Simulation summary

Compound; Symmetry; System; Theory; Remark; Result; lab value
Zr4W; I4/m, tetragonal; on the lattice of Ti4W; PET-OMat-S (machine-learned potential); without LO-TO splitting; highest-frequency Γ mode without LO–TO splitting 239 1/cm; -
ZrSe2; R-3m, rhombohedral; -; HSE06; -; calculated min. direct gap 1.824 eV; ZrSe2 (P-3m1): smallest direct gap = 1.61 eV